Simulation summary

[GGA-PBEsol] L12 Al3Lu (space group Pm-3m), +2% isotropic strain within the (001) plane: min. optical phonon freq. at Γ (imag. as negative) = 168.7 cm⁻¹
[PBEsol+U] MgSeTeZn (space group Pmm2), +1.5% equibiaxial strain in (001), other strain components zero: min. optical phonon freq. at Γ (imag. as negative) = 55.12 cm⁻¹
[GGA-PBEsol] AlO3V (space group Pm-3m): min. optical phonon freq. at Γ (imag. as negative) = -275.3 cm⁻¹
[SevenNet-l3i5 (machine-learned potential)] Ge6Si5Zr (space group Cm): min. optical phonon freq. at Γ (imag. as negative) = 59.97 cm⁻¹
[GGA-PBEsol] Pb2ZrTiO6 (lead zirconate titanate 50/50) (space group Fm-3m): min. optical phonon freq. at Γ (imag. as negative) = -141.8 cm⁻¹
[r²SCAN] Cd2HgS2Se (space group P3m1): min. optical phonon freq. at Γ (imag. as negative) = 22.86 cm⁻¹
[PET-OMat-S (machine-learned potential)] AlN5Sc4 (space group I4/m): min. optical phonon freq. at Γ (imag. as negative) = -30.92 cm⁻¹
[GGA-PBEsol] InN2Y (space group R-3m): min. optical phonon freq. at Γ (imag. as negative) = 108.9 cm⁻¹, average ε_∞ = 8.825
[r²SCAN] HgMgTe4Zn2 (space group P-4m2), under uniaxial strain of -2.25% in the [100] direction: min. optical phonon freq. at Γ (imag. as negative) = 25.39 cm⁻¹
[SevenNet-l3i5 (machine-learned potential)] Al3GaN6Sc2 (space group Cm): min. optical phonon freq. at Γ (imag. as negative) = 121.4 cm⁻¹
[r²SCAN] rhombohedral BaTiO3 (space group R3m): min. optical phonon freq. at Γ (imag. as negative) = 170.3 cm⁻¹, average ε_∞ = 5.253, direction-averaged n(0) = 2.292, birefringence (n_e − n_o) = -0.110 [experimental value: BaTiO3 (P4mm): size of the birefringence 0.07 (single crystal); BaTiO3 (perovskite): refractive index 2.4 (optical); BaTiO3 (tetragonal perovskite, P4mm): electronic permittivity 5.3 (single crystal, ellipsometry)]
[GGA-PBEsol] Li2CrO4 (space group Cmcm): min. optical phonon freq. at Γ (imag. as negative) = 91.69 cm⁻¹
[PET-OMat-S (machine-learned potential)] CRuZr (space group P-62m): min. optical phonon freq. at Γ (imag. as negative) = 147.4 cm⁻¹
[DFT-LDA] GeSe (germanium(II) selenide), 2D form, uniaxially strained by +4.8% along a shortest lattice vector, transverse dimensions unchanged: min. optical phonon freq. at Γ (imag. as negative) = 28.34 cm⁻¹
[Stillinger-Weber (force field)] Cd2S3SeZn2 (space group P3m1): min. optical phonon freq. at Γ (imag. as negative) = 58.00 cm⁻¹
[PW91] MoNbRu6 (space group P4/mmm): min. optical phonon freq. at Γ (imag. as negative) = 127.1 cm⁻¹
[MACE-MPA-0 (machine-learned potential)] O8SbSi2Ta (space group I-4m2): min. optical phonon freq. at Γ (imag. as negative) = 98.58 cm⁻¹
[GGA-PBE] AlIrRuTi (space group P4mm), under uniaxial strain of +1.5% in the [001] direction: min. optical phonon freq. at Γ (imag. as negative) = 135.2 cm⁻¹
[PET-OMAD-S (machine-learned potential)] AlAs4BIn2 (space group Cm): min. optical phonon freq. at Γ (imag. as negative) = 36.96 cm⁻¹
[GGA-PBEsol] pyrite platinum diphosphide, +3% equibiaxial strain in (001), other strain components zero: min. optical phonon freq. at Γ (imag. as negative) = 116.8 cm⁻¹, average ε_∞ = 20.87, direction-averaged n(0) = 4.568
[MACE-MPA-0 (machine-learned potential)] RuCoNiAl6 (space group P3m1): min. optical phonon freq. at Γ (imag. as negative) = 72.21 cm⁻¹
[SevenNet-0 (machine-learned potential)] WS3 (space group Pm-3m), +4.5% biaxial strain in the (001) plane: min. optical phonon freq. at Γ (imag. as negative) = -270.6 cm⁻¹
[MACE-MPA-0 (machine-learned potential)] half-Heusler ScNiBi (space group F-43m): min. optical phonon freq. at Γ (imag. as negative) = 166.5 cm⁻¹
[GGA-PBE] Cl2KNa (space group P-3m1): min. optical phonon freq. at Γ (imag. as negative) = 91.81 cm⁻¹, average ε_∞ = 2.396